First-principles data

formula & symmetry & method & remark & result & expt. \\
\hline
orthorhombic Y$_2$Zn$_2$Ga & #65 & DFT-r2SCAN & - & Fermi-level density of states 0.74 per eV per atom & - \\
Fr2NaLaCl6 & Fm-3m & r²SCAN+rVV10 & - & m$_e$* (DOS) 25 m₀; 300 K effective density of conduction-band states N$_C$ 3.2e+21 cm⁻³; spacing of the two lowest CBs 0.08 eV; valence-band hole effective mass 2.6 m₀; valence band DOS mass 10 m₀; effective DOS N$_v$ (T = 300 K) 8.3e+20 cm⁻³ & - \\
cubic HfCoRhIn & #216 & DFT-r2SCAN & - & interband part of Im ε(ω) at a photon energy of 0.5 eV 37; interband part of Im ε(ω) at a photon energy of 0.75 eV 13; interband part of Im ε(ω) at a photon energy of 1 eV 20; interband part of Im ε(ω) at a photon energy of 1.25 eV 21; interband part of Im ε(ω) at a photon energy of 1.5 eV 21; interband part of Im ε(ω) at a photon energy of 2 eV 15 & - \\
Mn$_3$ZnN antiperovskite & - & DFT-r2SCAN & - & n(Mn 3d) per atom summed over filled states 5.6; occupied Mn 3d band centre relative to E$_F$ -3.10 eV; n(Zn 3d) per atom summed over filled states 10; occupied Zn 3d band centre relative to E$_F$ -7.59 eV; n(N 2p) per atom summed over filled states 4.4; occupied N 2p band centre relative to E$_F$ -6.59 eV & - \\
trigonal Hf$_8$C$_3$P$_2$N$_3$ & #164 & DFT-r2SCAN & - & n(N 2p) per atom summed over filled states 4.1; occupied N 2p band centre relative to E$_F$ -5.66 eV & - \\
rhombohedral YCu$_2$Au$_4$Al & #166 & DFT-r2SCAN & metallic, and in good metals electrons carry most of the heat & ratio of bulk to shear moduli (K/G) 4.42; longitudinal speed of sound 3.47 km/s; shear-wave speed c$_s$ 1.45 km/s; Debye velocity 1.63 km/s; θ$_D$ 188 K; minimum lattice thermal conductivity κ$_{min}$ 0.53 W/(m·K) & - \\
tetragonal La$_2$Rh$_3$PdGa$_4$ & #115 & DFT-r2SCAN & - & volume-specific absorption cross-section σ$_{abs}$/V of a small sphere in H₂O (400–700 nm) 19 μm²/μm³; volume-specific absorption cross-section σ$_{abs}$/V of a small sphere in H₂O (700–1350 nm) 6.0 μm²/μm³ & - \\
monoclinic ordered Mg$_{0.5}$Hg$_{0.5}$S & #8 & DFT-r2SCAN & - & bulk modulus B$_0$ 58 GPa & - \\
tetragonal Cs$_4$GeS$_4$ & #137 & r²SCAN+rVV10 & - & CBM effective mass 0.80 m₀ & - \\
Ta2NiIr & P4/mmm & DFT-r2SCAN & - & optical reflectivity R at 450 nm 57 %; optical reflectivity R at 550 nm 62 %; optical reflectivity R at 633 nm 60 %; optical reflectivity R at 650 nm 59 % & - \\
monoclinic Sc$_4$Ir$_2$In$_5$ & #10 & DFT-r2SCAN & - & n(In 5p) per atom summed over filled states 2.2; occupied In 5p band centre relative to E$_F$ -2.78 eV & - \\
Y3Au2In3 & P-62m & DFT-r2SCAN & - & energy width ΔE of the hyperbolic window 0.00 eV; average interband ε₂ between 800 and 2500 nm 40 & - \\
tetragonal La$_6$AgAl & #139 & DFT-r2SCAN & - & heat of formation -0.2 eV per atom & - \\
orthorhombic Sr$_3$In$_3$Al$_2$ & #63 & DFT-r2SCAN & - & second-order elastic constant C$_{11}$ 74.1 GPa; second-order elastic constant C$_{12}$ 25.1 GPa; second-order elastic constant C$_{13}$ 25.5 GPa; second-order elastic constant C$_{22}$ 72.9 GPa; second-order elastic constant C$_{23}$ 16.5 GPa; second-order elastic constant C$_{33}$ 75.3 GPa & - \\
tetragonal FeRuAl$_2$ & #123 & DFT-r2SCAN & - & largest spin magnetic moment in an atom-centered sphere 2.20 μ_B & - \\
SiOCl2 & P-1 & r²SCAN+rVV10 shifted to the HSE06 gap & - & optical absorption edge at 1 μm⁻¹ (direct transitions only) 7.60 eV; computed energy difference ΔE (absorption onset minus band gap) 0.46 eV; optical absorption edge at 10 μm⁻¹ (direct transitions only) 8.35 eV; direct absorption coefficient at 589 nm 0.00 per μm; ideal solar cell efficiency η (thickness L = 0.5 μm, direct absorption) 0.0 % & - \\
trigonal AgCuF$_6$ & #149 & DFT-HSE06 & - & computed smallest direct band-gap energy E$_g$,dir 2.94 eV & - \\
AgIr4S8 & C2/m & DFT-r2SCAN & - & V$_{zz}$(Ag) -19.2 ×10²¹ V/m²; asymmetry parameter of the electric field gradient at Ag 0.08 & - \\
Ga2ThBr6 & Pnnm & r²SCAN+rVV10 shifted to the HSE06 gap & - & refractive index n along [100] at λ = 589 nm 2.05; refractive index at 589 nm for light polarized along b 2.16; real part of the refractive index for E ∥ c at 589 nm 2.11 & - \\
monoclinic Tl$_3$CrS$_3$ & #11 & r²SCAN+rVV10 & - & VB1–VB2 splitting in the spin channel of the VBM 0.21 eV & - \\
YRu2RhB & P4/mmm & DFT-r2SCAN & - & n(B 2p) per atom summed over filled states 2.4; occupied B 2p band centre relative to E$_F$ -3.95 eV & - \\
monoclinic BiS$_2$ & #4 & r²SCAN+rVV10 & - & bandgap pressure coefficient α$_P$ -21.8 meV/GPa; computed volume deformation potential of the band gap a$_V$ 0.84 eV; computed hydrostatic deformation potential of the lowest direct gap (dE/d ln V) 0.96 eV; bulk modulus 38.6 GPa & BiS2 (monoclinic high-pressure phase, C2/m): bulk modulus = 35.5 GPa (powder XRD in diamond anvil cell) \\
tetragonal Hf$_7$Bi & #139 & DFT-r2SCAN & - & V/N 23 Å^3/atom & - \\
monoclinic Tl$_3$Ca$_2$SbO$_6$ & #12 & DFT-r2SCAN & - & V$_{zz}$(Ca) 3.86 ×10²¹ V/m²; asymmetry parameter of the electric field gradient at Ca 0.50; abs(C$_Q$) for Ca 3.81 MHz; highest zero-field quadrupole resonance frequency of the Ca nuclei 0.795 MHz; V$_{zz}$(Sb) 7.12 ×10²¹ V/m²; asymmetry parameter of the electric field gradient at Sb 0.42 & - \\
wurtzite LiI & - & r²SCAN+rVV10 & - & mean Bader basin volume V$_{Bader}$ of Li 4.1 Å3; mean Bader basin volume V$_{Bader}$ of I 59.3 Å3 & - \\
monoclinic Ni$_5$Al & #12 & DFT-r2SCAN & - & Ni-3d N(E$_F$) per eV per Ni atom 0.89; Al-3p N(E$_F$) per eV per Al atom 0.17 & - \\
CaIr2Al5 & Immm & DFT-r2SCAN & - & V/N 18 Å^3/atom & - \\
cubic VCrMnRu & #216 & r²SCAN + SOC & - & m$_{orb}$(V) for M ∥ a -0.018 μ_B; m$_{orb}$(Cr) for M ∥ a -0.005 μ_B; m$_{orb}$(Mn) for M ∥ a 0.010 μ_B; m$_{orb}$(Ru) for M ∥ a -0.012 μ_B & - \\
BiBr3 & C2/m & r²SCAN+rVV10 shifted to the HSE06 gap & - & refractive index in the long-wavelength limit 2.28; high-frequency dielectric constant 5.18; refractive index n (λ = 589 nm) 2.42; birefringence Δn at long wavelengths 0.046; refractive-index anisotropy at 589 nm 0.058; Abbe number 12 & - \\
NpOI & P4/nmm & r²SCAN+rVV10 & - & n(I 5p) per atom summed over filled states 5.2; barycentre of the filled part of the I 5p band referenced to the valence band edge E$_v$ -3.55 eV & - \\
monoclinic NiPtCm$_2$O$_6$ & #14 & r²SCAN+U & - & V/N 12 Å^3/atom & - \\
KB5O7(OH)2·H2O & P21/c & r²SCAN+rVV10 & - & heat of formation -2.2 eV per atom & - \\